Computed values

formula & space group & method & remark & result & observed \\
\hline
VPdCuP2 & P21/m & r2SCAN+rVV10 & the magnetic order is undecided & max. atomic moment 0.39 μB; saturation magnetic polarisation J$_{s}$ 0.00 T; unsigned degree of spin polarisation at E$_{F}$ 0.00 %; magnetic energy difference ΔE = E$_{other}$ − E$_{FM}$ (lowest-energy other order) -2 meV per magnetic atom & - \\
V$_{3}$Se$_{5}$ & C2/m, #12 & r2SCAN+rVV10 & - & max. atomic moment 1.74 μB; saturation magnetic polarisation J$_{s}$ 0.31 T; unsigned degree of spin polarisation at E$_{F}$ 97 %; magnetic energy difference ΔE = E$_{other}$ − E$_{FM}$ (lowest-energy other order) 9 meV per magnetic atom & - \\
Co$_{3}$Pt & Pm$\bar{3}$m, #221 & DFT-r2SCAN & - & max. atomic moment 2.12 μB; saturation magnetic polarisation J$_{s}$ 1.52 T; unsigned degree of spin polarisation at E$_{F}$ 67 %; magnetic energy difference ΔE = E$_{other}$ − E$_{FM}$ (lowest-energy other order) 165 meV per magnetic atom & Co3Pt (hexagonal, P63/mmc): saturation magnetisation 1.382 T \\
GdSc$_{3}$O$_{6}$ & P6$_{3}$/m, #176 & DFT-r2SCAN & - & max. atomic moment 6.88 μB; saturation magnetic polarisation J$_{s}$ 0.00 T; magnetic energy difference ΔE = E$_{other}$ − E$_{FM}$ (lowest-energy other order) -1 meV per magnetic atom & - \\
Sc$_{4}$ZrN$_{2}$ & R3m, #160 & DFT-r2SCAN & the magnetic order is undecided & max. atomic moment 0.39 μB; saturation magnetic polarisation J$_{s}$ 0.03 T; unsigned degree of spin polarisation at E$_{F}$ 6 %; magnetic energy difference ΔE = E$_{other}$ − E$_{FM}$ (lowest-energy other order) -1.1 meV per magnetic atom & - \\
LaCu$_{7}$O$_{12}$ & Im$\bar{3}$, #204 & r2SCAN+U & - & max. atomic moment 0.84 μB; saturation magnetic polarisation J$_{s}$ 0.00 T; magnetic energy difference ΔE = E$_{other}$ − E$_{FM}$ (lowest-energy other order) -217 meV per magnetic atom & - \\
Ni$_{2}$MnTe$_{2}$ & P$\bar{3}$m1, #164 & DFT-r2SCAN & - & max. atomic moment 4.28 μB; saturation magnetic polarisation J$_{s}$ 0.42 T; unsigned degree of spin polarisation at E$_{F}$ 48 %; magnetic energy difference ΔE = E$_{other}$ − E$_{FM}$ (lowest-energy other order) 36 meV per magnetic atom & - \\
Ni3HfO5 & P3 & r2SCAN+U & - & max. atomic moment 1.68 μB; saturation magnetic polarisation J$_{s}$ 0.00 T; magnetic energy difference ΔE = E$_{other}$ − E$_{FM}$ (lowest-energy other order) -62 meV per magnetic atom & - \\
MnGa$_{2}$ & P4/mmm, #123 & DFT-r2SCAN & - & max. atomic moment 3.45 μB; saturation magnetic polarisation J$_{s}$ 0.00 T; unsigned degree of spin polarisation at E$_{F}$ 0.00 %; magnetic energy difference ΔE = E$_{other}$ − E$_{FM}$ (lowest-energy other order) -5.7 meV per magnetic atom & - \\
Mo$_{3}$O$_{8}$ & P2$_{1}$/c, #14 & r2SCAN+U & - & max. atomic moment 1.03 μB; saturation magnetic polarisation J$_{s}$ 0.00 T; magnetic energy difference ΔE = E$_{other}$ − E$_{FM}$ (lowest-energy other order) -11 meV per magnetic atom & - \\
CuIrO$_{3}$ & P2/m, #10 & DFT-r2SCAN & the magnetic order is undecided & max. atomic moment 0.39 μB; saturation magnetic polarisation J$_{s}$ 0.03 T; unsigned degree of spin polarisation at E$_{F}$ 33 %; magnetic energy difference ΔE = E$_{other}$ − E$_{FM}$ (lowest-energy other order) 2 meV per magnetic atom & - \\
MnReN2 & R3m & DFT-r2SCAN & the magnetic order is undecided & max. atomic moment 3.46 μB; saturation magnetic polarisation J$_{s}$ 1.10 T; unsigned degree of spin polarisation at E$_{F}$ 54 % & - \\
Sr$_{7}$LaSc$_{2}$V$_{6}$O$_{24}$ & C2/m, #12 & DFT-r2SCAN & the magnetic order is undecided & max. atomic moment 0.73 μB; saturation magnetic polarisation J$_{s}$ 0.12 T; unsigned degree of spin polarisation at E$_{F}$ 100 %; magnetic energy difference ΔE = E$_{other}$ − E$_{FM}$ (lowest-energy other order) 10 meV per magnetic atom & - \\
Hf$_{2}$TiO$_{5}$ & Pbca, #61 & r2SCAN+U & - & max. atomic moment 1.07 μB; saturation magnetic polarisation J$_{s}$ 0.00 T; magnetic energy difference ΔE = E$_{other}$ − E$_{FM}$ (lowest-energy other order) -340 meV per magnetic atom & - \\
VWCr$_{2}$ & Fm$\bar{3}$m, #225 & DFT-r2SCAN & - & max. atomic moment 1.13 μB; saturation magnetic polarisation J$_{s}$ 0.15 T; unsigned degree of spin polarisation at E$_{F}$ 35 % & - \\
Sr$_{5}$Ru$_{3}$ & Pmmm, #47 & DFT-r2SCAN & - & max. atomic moment 0.10 μB; saturation magnetic polarisation J$_{s}$ 0.00 T; unsigned degree of spin polarisation at E$_{F}$ 0.00 % & - \\
Nb$_{3}$V$_{2}$Ge & P4$_{2}$/mmc, #131 & DFT-r2SCAN & the magnetic order is undecided & max. atomic moment 1.16 μB; saturation magnetic polarisation J$_{s}$ 0.00 T; unsigned degree of spin polarisation at E$_{F}$ 0.00 % & - \\
Ba$_{2}$CaMnSe$_{4}$ & P4/mmm, #123 & DFT-r2SCAN & - & max. atomic moment 4.37 μB; saturation magnetic polarisation J$_{s}$ 0.00 T; magnetic energy difference ΔE = E$_{other}$ − E$_{FM}$ (lowest-energy other order) -14 meV per magnetic atom & - \\
NbV$_{2}$Mn$_{6}$ & I4/mmm, #139 & DFT-r2SCAN & - & max. atomic moment 3.64 μB; saturation magnetic polarisation J$_{s}$ 0.00 T; unsigned degree of spin polarisation at E$_{F}$ 0.00 % & - \\
CuFe(BO$_{3}$)$_{2}$ & R$\bar{3}$, #148 & r2SCAN+U & - & max. atomic moment 4.01 μB; saturation magnetic polarisation J$_{s}$ 0.40 T; magnetic energy difference ΔE = E$_{other}$ − E$_{FM}$ (lowest-energy other order) -153 meV per magnetic atom & - \\
Sn2IrO6 & P21/c & r2SCAN+rVV10 & the magnetic order is undecided & max. atomic moment 0.07 μB; saturation magnetic polarisation J$_{s}$ 0.01 T; unsigned degree of spin polarisation at E$_{F}$ 7 %; magnetic energy difference ΔE = E$_{other}$ − E$_{FM}$ (lowest-energy other order) 1 meV per magnetic atom & - \\
NbCrCo$_{2}$ & I4/mmm, #139 & DFT-r2SCAN & - & max. atomic moment 2.65 μB; saturation magnetic polarisation J$_{s}$ 1.12 T; unsigned degree of spin polarisation at E$_{F}$ 80 %; magnetic energy difference ΔE = E$_{other}$ − E$_{FM}$ (lowest-energy other order) 95 meV per magnetic atom & - \\
La$_{2}$Ni$_{17}$ & R$\bar{3}$m, #166 & DFT-r2SCAN & - & max. atomic moment 0.66 μB; saturation magnetic polarisation J$_{s}$ 0.42 T; unsigned degree of spin polarisation at E$_{F}$ 69 %; magnetic energy difference ΔE = E$_{other}$ − E$_{FM}$ (lowest-energy other order) 36 meV per magnetic atom & - \\
Cu$_{3}$VO$_{6}$ & P$\bar{1}$, #2 & DFT-HSE06 & - & max. atomic moment 1.01 μB; saturation magnetic polarisation J$_{s}$ 0.00 T; magnetic energy difference ΔE = E$_{other}$ − E$_{FM}$ (lowest-energy other order) -13 meV per magnetic atom & - \\
Ba5CAs2 & P1 & DFT-r2SCAN & - & max. atomic moment 0.06 μB; saturation magnetic polarisation J$_{s}$ 0.00 T; magnetic energy difference ΔE = E$_{other}$ − E$_{FM}$ (lowest-energy other order) 72 meV per magnetic atom & - \\
4H-SrMnO3 & P63/mmc & r2SCANh & - & max. atomic moment 2.47 μB; saturation magnetic polarisation J$_{s}$ 0.00 T; magnetic energy difference ΔE = E$_{other}$ − E$_{FM}$ (lowest-energy other order) -83 meV per magnetic atom & SrMnO3 (Pm-3m): ordered moment 2.6 μB (for Mn, 77 K, neutron diffraction) \\
Ta$_{2}$Fe$_{3}$Ge & P6$_{3}$/mmc, #194 & DFT-r2SCAN & - & max. atomic moment 2.28 μB; saturation magnetic polarisation J$_{s}$ 0.00 T; unsigned degree of spin polarisation at E$_{F}$ 0.00 %; magnetic energy difference ΔE = E$_{other}$ − E$_{FM}$ (lowest-energy other order) -17 meV per magnetic atom & - \\
AuVCl$_{6}$ & P2$_{1}$/c, #14 & r2SCAN+U+rVV10 & - & max. atomic moment 1.72 μB; saturation magnetic polarisation J$_{s}$ 0.00 T; magnetic energy difference ΔE = E$_{other}$ − E$_{FM}$ (lowest-energy other order) -6 meV per magnetic atom & - \\
Li$_{3}$FeN$_{2}$ & Ibam, #72 & DFT-r2SCAN & - & max. atomic moment 2.97 μB; saturation magnetic polarisation J$_{s}$ 0.00 T; magnetic energy difference ΔE = E$_{other}$ − E$_{FM}$ (lowest-energy other order) -747 meV per magnetic atom & - \\
LiFe(SO$_{4}$)F & P2$_{1}$/c, #14 & r2SCAN+U & - & max. atomic moment 3.31 μB; saturation magnetic polarisation J$_{s}$ 0.00 T; magnetic energy difference ΔE = E$_{other}$ − E$_{FM}$ (lowest-energy other order) -2 meV per magnetic atom & - \\
MnSnS2 & Pm & r2SCAN+rVV10 & - & max. atomic moment 4.12 μB; saturation magnetic polarisation J$_{s}$ 0.00 T; magnetic energy difference ΔE = E$_{other}$ − E$_{FM}$ (lowest-energy other order) -165 meV per magnetic atom & - \\
Ba$_{3}$Re$_{2}$O$_{7}$ & Cmcm, #63 & DFT-HSE06 & - & max. atomic moment 1.33 μB; saturation magnetic polarisation J$_{s}$ 0.00 T & - \\